Computed values

Calculations on B20 NiSi (#198) ([001] axis strained uniaxially by +2.4%) with r2SCAN yield a calculated bandgap of 0.0 eV. As measured, unstrained NiSi (Pnma) has a band gap of 0 eV (a metal, no gap).
Calculations on Li2AgBiBr6 (#146) (+3% biaxial strain parallel to (0001), zero out-of-plane strain) with HSE12s yield a calculated bandgap of 3.7 eV.
With evGW0@r2SCAN, we obtain for CsYIn2I4Br2 (#1) a calculated bandgap of 4.0 eV.
With LC-ωPBE, we obtain for GaAlN2 (#156) (biaxially strained by -1.2% in the (10-10) plane) a calculated bandgap of 9.8 eV.
With r2SCAN, we obtain for BaGa3In (#107) a calculated bandgap of 0.0 eV.
With HSE06, we obtain for CaZnAl4 (#216) a calculated bandgap of 0.0 eV.
With mBEEF, we obtain for Al4PAsSb2 (R3m) a calculated bandgap of 1.1 eV.
With HSE06+D3(BJ), we obtain for YSI (#166) a calculated bandgap of 3.4 eV.
With PBEsol, we obtain for Zn2STe (#156) ([0001] axis strained uniaxially by +1.5%) (remark: doubtful: the gap is so narrow that the bands may be crossed or inverted) a calculated bandgap of 0.1 eV. Experimentally, unstrained ZnS0.5Te0.5 (alloy) has a band gap of 2.36 eV.
With r2SCAN, we obtain for Ba3Ti2O7 (#139) a calculated bandgap of 2.3 eV.
Calculations on La2YHf (#47) with MS0 yield a calculated bandgap of 0.0 eV.
Calculations on IrRhPt10 (I4/mmm) (+1.5% biaxial strain in the (001) plane) with mBEEF yield a calculated bandgap of 0.0 eV.
Calculations on BaCaHgF6 (Imm2) with DD-PBE0 yield a calculated bandgap of 7.4 eV.
Calculations on HgZnSe2 (#115) (at p = 1.5 GPa) with HSE06 yield a calculated bandgap of 1.0 eV.
Calculations on Sr2PbO4 (I4/mmm) (on the lattice of Sr2GeO4) with RS-DDH+SOC yield a calculated bandgap of 3.8 eV. As measured, Sr2PbO4 (Pbam) has an optical gap of 1.75 eV (roughly, at room temperature, by diffuse reflectance, on a powder).
With HSE06, we obtain for YCo2Sn (I4/mmm) (on the lattice of YRh2Sn) a calculated bandgap of 0.0 eV.